compound, space group, case, measured, theory, remark, result
ordered MgSn0.5Si0.5P2, "Pc, no. 7", -, -, r²SCAN+rVV10, -, shear modulus 32 GPa; E-modulus 84 GPa
AlHf7Ge15AsO48, P1, no spin, -, r2SCAN, -, ΔH_f -2.34 eV atom⁻¹
CsScTe2, "P6_3/mmc, no. 194", -, -, r²SCAN+rVV10, -, calculated density 5.07 g/cc; formation energy with respect to competing phases -35 meV/atom; atomisation energy per atom 3.97 eV atom⁻¹
KW3Si6, "C2/m, no. 12", -, -, r²SCAN+rVV10, -, calculated density 6.66 g/cc; formation energy with respect to competing phases 101 meV/atom; atomisation energy per atom 5.70 eV atom⁻¹; total DOS at the Fermi energy 0.24 per eV per atom
Li3BiMg2O6 (010) surface, "Fddd, no. 70", -, -, r²SCAN+rVV10, -, semilocal IP 6.19 eV; semilocal EA 3.35 eV
LiBa2Sn, "Pnma, no. 62", -, -, r2SCAN, -, volume per atom 37.5 Å3/atom
LiCu5Mg3Zn4Al4Se16 (100) surface, "P1, no. 1", -, -, r2SCAN, -, surface formation energy 0.45 J/m^2
TiVSe4, P2/m, -, -, r²SCAN+rVV10, -, volume per atom 21.2 Å3/atom
PbGe7O16, "P1, no. 1", spin-unpolarized, -, HSE06, -, calculated density 4.14 g/cc
Al38VN39, "Cm, no. 8", "neutral N vacancy (Vac_N), nitrogen chemical potential at its upper limit", -, r2SCAN, -, defect formation enthalpy ΔH_f 4.69 eV
TiAlB4, "P6/mmm, no. 191", -, -, r2SCAN, -, calculated density 3.84 g/cc; formation energy with respect to competing phases 71 meV/atom; atomisation energy per atom 6.03 eV atom⁻¹; total DOS at the Fermi energy 0.28 per eV per atom
MgAs2N4, "R-3, no. 148", -, -, r2SCAN, -, volume per atom 12.8 Å3/atom
Hf5C3Bi2, "I4/mmm, no. 139", -, -, r2SCAN, -, compression modulus 61 GPa
Co7Ge2, "Cmcm, no. 63", -, -, r2SCAN, -, maximum atomic magnetic moment μ_max 1.65 Bohr magnetons; magnetisation μ_0M 1.22 T; absolute DOS spin polarization at E_F 50 %; energy of the lowest non-ferromagnetic order relative to the ferromagnetic state 34 meV per magnetic atom
SrLaZnSbO6, "Pc, no. 7", -, -, r2SCAN, -, compression modulus 147 GPa
NiPt2, R-3m, -, -, r2SCAN, -, calculated density 17.55 g/cc; formation energy with respect to competing phases 40 meV/atom; atomisation energy per atom 5.43 eV atom⁻¹; total DOS at the Fermi energy 0.64 per eV per atom
KSc21B24Sb6N6, "P-62m, no. 189", -, -, r2SCAN, -, calculated density 4.31 g/cc; formation energy with respect to competing phases 66 meV/atom; atomisation energy per atom 5.88 eV atom⁻¹; total DOS at the Fermi energy 0.24 per eV per atom
Mg4Rh2Te7, "P6_3/mmc, no. 194", -, -, r2SCAN, -, net spin moment 0.00 μB/atom
ZnSbSe2S, "P-3m1, no. 164", -, -, r²SCAN+rVV10, -, volume per atom 24.4 Å3/atom
BaHgSe2, "Cmc2_1, no. 36", -, -, r2SCAN, -, ΔH_f -1.35 eV atom⁻¹
CsZr4N5, R-3m, -, -, r²SCAN+rVV10, -, shear modulus 95 GPa; E-modulus 239 GPa
Li2MgPtTi2O8 (001) surface, "P4_32_12, no. 96", on: cation, -, r2SCAN, with the H2O split, H2O adsorption energy (ΔE_ads) at a cationic metal or metalloid center -1.45 eV; relative energy of adsorption ΔE_ad(H2O) − ΔE_ad(NH3) at a surface metal or metalloid ion 0.48 eV
Pb2U3O11, "Cm, no. 8", -, -, DD-r²SCANH with spin-orbit coupling, -, computed band gap 3.57 eV
CsRu3O6, P21/m, -, -, r²SCAN+U, -, calculated density 5.11 g/cc; formation energy with respect to competing phases 35 meV/atom
neodymium oxytelluride, "I4/mmm, no. 139", -, volume = 20.75 Å³/atom (diffraction), r2SCAN, -, volume per atom 21.4 Å3/atom
CaScSb, "P4/nmm, no. 129", -, -, r²SCAN+rVV10, -, computed band gap 0.00 eV
Ba2Nb7O8F2, "I4/mmm, no. 139", -, -, r2SCAN, -, average surface energy of the equilibrium crystal shape 0.57 J/m^2; fraction of the Wulff shape covered by the predominant {hkl} family 66 %; equilibrium crystal shape (ECS) flatness 4.08; elongation of the crystal's equilibrium form 1; equilibrium morphology sphericity 0.65; E_f of a 5 nm nanoparticle -2.474 eV atom⁻¹
BaSi3O7, "P2_1/c, no. 14", -, -, "derived from the study of a defect (r²SCAN, against HSE06's band edges), and from the study of self-trapping (r²SCAN, with the carrier's self-interaction removed)", -, energy cost of replacing a hole with a proton -1.43 eV
SmPt3Ge, P4mm, (110) surface, -, r2SCAN, -, surface formation energy 1.35 J/m^2
CsCuTeS7, P21, -, -, PBEsol, -, ΔH_f -0.21 eV atom⁻¹
Al4SiC4, "I-42m, no. 121", -, "Al4SiC4 (hexagonal, P63mc): band gap = 2.4 eV (single crystal, UV-Vis-NIR transmittance)", HSE06 with spin-orbit coupling, -, computed band gap 2.09 eV
Li2SiO3, Cmc21, -, density = 2.52 g/cm³, r2SCAN, -, calculated density 2.55 g/cc; formation energy with respect to competing phases -42 meV/atom; atomisation energy per atom 5.46 eV atom⁻¹